Calculated properties

Calculations on Be incorporated on the Cu sublattice (site 1 of 2) in Cu3Nb2O8 (space group No. 2) (1-in-6 replacement) with DFT-HSE06 (remark: not the ground state; doubtful) yield a calculated maximum gap around the Fermi energy of 2.845 eV. Experimentally, Cu3Nb2O8 (P-1) has a band gap of 2.5 eV (film, 145 nm, 295 K, UV-vis absorption edge).

Calculations on the (010) surface plane of LaCuO3 (space group No. 57) (12.6 Å thick film) with DFT-PBEsol yield a CBM depth below vacuum of 4.13 eV.

With PET-MAD-S 1.6 (machine-learned potential), we obtain for the (101) surface plane of BaRuPF (space group No. 129) (11.2 Å thick film) a specific surface energy of 0.98 J m-2.

With vdW-DF-cx, we obtain for the (11-20) surface plane of Zr2ZnN (space group No. 166) (9.8 Å thick film) a vacuum work function of 2.73 eV.

Calculations on Ag incorporated on the Mo sublattice in Mo2GaC MAX phase (doped with 25% silver) with r2SCAN+SOC yield an average DOS within approximately ±0.4 eV of the Fermi level of 0.569 states/eV per atom.

With r2SCAN+D3(BJ), we obtain for Sr2Zn4AlGe3 (space group No. 115) an average DOS within approximately ±0.4 eV of the Fermi level of 0.205 states/eV per atom.

With DFT-r2SCAN, we obtain for Fe incorporated on the Zn sublattice (site 2 of 4) in CdZn2O3 (space group No. 6) (1-in-8 replacement) (remark: doubtful: the moment doesn't fit the electron count, so bands are partly filled on this k-mesh) a M_tot per cell of 4.562 μ_B and a max. atomic spin moment ms of 3.687 μ_B.

With r2SCAN+D3(BJ), we obtain for Sb substituting for Ta in 1T-TaS2 (space group P-3m1) (1 in 9) an energy of substitution of 2.98 eV.

With DFT-PBEsol, we obtain for the (11-20) surface plane of InSnBr3 (space group No. 161) (15.9 Å thick film) an average nearest-neighbor distance of 2.849 Å, a film thickness t from the outermost nuclear positions of 14.24 Å and a shortest nearest-neighbor distance of 2.661 Å.

With DFT (LDA), we obtain for the neutral Te vacancy in TeSe2 (space group No. 5) (24-atom simulation cell) a calculated maximum gap around the Fermi energy of 0.277 eV and a calculated occupied-unoccupied gap of 0.000 eV.

With r2SCAN+rVV10, we obtain for the neutral Te vacancy (site 2 of 4) in HfSnS2Te2 (space group No. 156) (36-atom simulation cell) an average DOS within approximately ±0.4 eV of the Fermi level of 0.370 states/eV per atom.

Calculations on the (10-11) surface plane of AlB2-type uranium diboride (11.0 Å thick film) with r2SCAN+D4+SOC yield an average DOS within approximately ±0.2 eV of the Fermi level of 1.141 states/eV per atom.

With DFT-r2SCAN, we obtain for the (100) surface plane of Ti3SnC (space group No. 127) (8.9 Å thick film) an average DOS within approximately ±0.2 eV of the Fermi level of 0.840 states/eV per atom.

With DFT-r2SCAN, we obtain for RuNi2Pt2Pd (space group I-4m2) an average DOS within approximately ±0.4 eV of the Fermi level of 1.197 states/eV per atom, a spin polarization near the Fermi level of -29.04 % and a max. atomic spin moment ms of 0.801 μ_B.

With HISS+SOC, we obtain for ZrAuGa (space group No. 216) a calculated lowest direct band-gap energy E_dir of 1.128 eV.

Calculations on the neutral Mo vacancy (14-fold site) in Hf5Mo5Ge6 (space group No. 150) (32-atom simulation cell) with r2SCAN+SOC yield an average DOS within approximately ±0.4 eV of the Fermi level of 0.590 states/eV per atom.

Calculations on Au2SnBi (space group No. 59) with DFT-HSE06 yield an average DOS within approximately ±0.2 eV of the Fermi level of 0.360 states/eV per atom.

With DFT-PBEsol, we obtain for VMnGaC (space group No. 164) an average DOS within approximately ±0.4 eV of the Fermi level of 0.589 states/eV per atom, a spin polarization near the Fermi level of -2.29 % and a max. atomic spin moment ms of 2.035 μ_B.

With HISS, we obtain for TaNb3Cr3 (space group P6mm) an average DOS within approximately ±0.4 eV of the Fermi level of 0.554 states/eV per atom and a mixing energy relative to Ta4Cr3 and Nb4Cr3 in the P6/mmm structure of -3.386 meV/atom.

With DFT-HSE06, we obtain for SrAl2S2Se2 (space group No. 66) a calculated electronic band gap of 4.41 eV.

Calculations on Sr2Pd2Ag (space group P4/mbm) with DFT-PBEsol yield a shear modulus (VRH average) of 18.45 GPa, a Young's modulus (Voigt–Reuss–Hill average) of 49.83 GPa, an elastic stiffness c11 of 71.42 GPa, an elastic stiffness c12 of 49.13 GPa, an elastic stiffness c13 of 41.96 GPa and an elastic stiffness c33 of 91.50 GPa.

Calculations on the neutral O vacancy (next to 2 Cu and 1 Ru) in RuCuO4 (space group No. 30) (24-atom supercell, elemental reference states) with SevenNet-0 (machine-learned potential) yield a defect formation energy of 0.84 eV.

Calculations on the neutral Cl vacancy in SrInClBr2 (space group No. 11) (30-atom simulation cell) with DFT-HSE06 (remark: doubtful: a label or description may not fit the structure that was computed) yield a calculated maximum gap around the Fermi energy of 1.952 eV, a calculated occupied-unoccupied gap of 0.950 eV and a max. atomic spin moment ms of 0.163 μ_B.

With DFT-HSE06, we obtain for the (010) surface plane of KMnCl3 (potassium manganese chloride) (space group No. 11) (7.8 Å thick film) (remark: not the ground state) a magnetic moment per atom of 1.00 μB/atom.

Calculations on the (11-20) surface plane of AgAl6 (space group No. 166) (5.7 Å thick film) with DFT-PBEsol yield a vacuum work function of 4.26 eV.

With MACE-MPA-0 (machine-learned potential), we obtain for AlGa3O4 (space group C2) a shear modulus (VRH average) of 41.06 GPa, a Young's modulus (Voigt–Reuss–Hill average) of 106.9 GPa, a largest normal-mode wavenumber at the simulation cell's Brillouin-zone center of 632.5 1/cm, a mixing energy relative to GaO and AlO in the Immm structure of -24.37 meV/atom, a Poisson's ratio (Hill) of 0.302 and an aggregate compressional wave velocity VP of 5.571 km/s.

Calculations on a sheet of ZrBrCl (space group P21/m) (2 layers) with HSE06+D3 yield a calculated electronic band gap of 1.00 eV.

Calculations on the (0001) surface of La2Pd6Al (space group R-3m) (11.6 Å film) with DFT-PBEsol yield a specific surface energy of 1.08 J m-2.

Calculations on the (010) surface plane of Ag7Cu2 (space group No. 2) (9.6 Å thick film) with DFT-PBEsol yield a calculated electronic band gap of 0.00 eV.

Calculations on In incorporated on the Ge sublattice (next to 1 C) in SnGe4C (space group No. 8) (doped with 6.25% indium) with LAK yield an average DOS within approximately ±0.4 eV of the Fermi level of 0.107 states/eV per atom.

Calculations on the (110) surface plane of LaAu2 (space group No. 74) (5.9 Å thick film) with DFT-r2SCAN yield a vacuum work function of 3.43 eV.

Calculations on Sc3CoZn2 (space group No. 123) with BEEF-vdW yield a magnetic moment per atom of 0.05 μB/atom.